DFT results

crystal & space group & experimental value & method & calculated band gap [eV] \\
\hline
BiAuS$_{2}$ & P1, triclinic & - & HSE & 1.35 \\
FeIn2AlO6 & R3 & - & HSE & 3.82 \\
Al$_{2}$CrCl$_{8}$ & Pca2$_{1}$, orthorhombic & - & r2SCAN+U+rVV10 & 1.76 \\
La$_{4}$CrOS$_{6}$ & Cm, monoclinic & - & HSE & 1.89 \\
(C$_{6}$H$_{8}$N$_{2}$)(C$_{6}$Br$_{2}$F$_{4}$) & P$\bar{1}$, triclinic & - & HSE & 4.20 \\
CsHgMoCl$_{6}$ & P312, trigonal & - & HSE & 2.98 \\
K3TlTe4 & Immm & - & r2SCAN+rVV10 & 0.00 \\
Fr5ReO6 & C2/m & - & r²SCAN & 2.32 \\
K3Ce2PuTe6 & C2/m & - & HSE & 1.89 \\
C$_{9}$H$_{15}$NO$_{4}$ & P$\bar{1}$, triclinic & - & HSE & 5.14 \\
K$_{3}$Se$_{2}$S & P$\bar{6}$2m, hexagonal & - & r2SCAN+rVV10 & 1.03 \\
SrMgIn$_{2}$Ga$_{2}$ & P$\bar{3}$m1, trigonal & - & r²SCAN & 0.00 \\
Na$_{3}$Sr$_{2}$PaO$_{6}$ & C2/m, monoclinic & - & HSE & 5.35 \\
La$_{3}$Ir$_{2}$Al$_{4}$ & C2/m, monoclinic & - & r²SCAN & 0.00 \\
C$_{32}$H$_{28}$Cl$_{4}$CuN$_{6}$O$_{2}$ & P$\bar{1}$, triclinic & - & HSE & 3.26 \\
Li4BiScO6 & C2 & - & r²SCAN & 2.67 \\
Ba$_{2}$YInSe$_{5}$ & Cmc2$_{1}$, orthorhombic & band gap = 2.31 eV (powder, diffuse reflectance) & HSE & 2.04 \\
SrGa2Ge2 & Pnma & - & HSE & 0.00 \\
silver vanadium trioxide & P2$_{1}$/m, monoclinic & - & HSE & 2.55 \\
LaYZr$_{2}$O$_{7}$ & Imma, orthorhombic & - & r²SCAN & 3.96 \\
KLiNp2Te4 & Cmcm & - & r2SCAN+rVV10 & 0.12 \\
FrReCl$_{6}$ & C2/c, monoclinic & - & HSE & 0.92 \\
NaPdAuO4 & Imma & - & HSE & 1.35 \\
Sr2MnS2F2 & P-4m2 & - & r²SCAN & 2.79 \\